Computed values

HSE06 gives Li2 N2 Pt1 in P-3m1 a calculated band gap of 2.4 eV.
HSE06 gives silver copper sulfide (AgCuS) in Cmcm a calculated band gap of 1.1 eV. Experimentally, AgCuS (room-temperature orthorhombic (beta), Cmc21) has a band gap of 1.25 eV (powder, 300 K, diffuse reflectance).